Simulation summary

| Formula | Space group | Case | Method | Remark | Result | lab value |
|---|---|---|---|---|---|---|
| BaCa2F6 | P-3m1 | on the lattice of SrCa2F6 | HSE03 | - | computed lowest direct bandgap 8.980 eV | - |
| In2Ca2AsSb | P4mm | - | rVV10 | - | E_f -0.5 eV per atom | - |
| CaPbF4 | P4/nmm | - | r2SCAN+D3(BJ) | - | m_e* 0.64 m_e | - |
| rock-salt SnTe | - | at 1 GPa | PET-OMat-S (machine-learned potential) | - | average volume per atom 32 A^3/atom | SnTe (Fm-3m) at ambient pressure: volume 31.45 Å³/atom (diffraction) |
| Mo2Se3S | - | sheet | Stillinger-Weber (force field) | - | average two-dimensional elastic modulus E_2D 99.55 N/m | - |
| LaAu | Cmcm | +1% biaxial (001) strain at constant perpendicular cell length | DFT (PBEsol) | - | min. optical phonon freq. at Γ (imag. as negative) 58.62 cm^-1 | - |
| tetragonal CsPb2Cl5 | - | at 3 GPa | DFT (PBE) | - | computed band gap 3.7 eV | CsPb2Cl5 (I4/mcm) at ambient pressure: optical gap 4.46 eV (powder, diffuse reflectance onset) |
| LiMoP2O8 | P21/c | - | DFT (PBE) | doubtful: the gap is so narrow that the bands may be inverted | m_e* 2.06 m_e | - |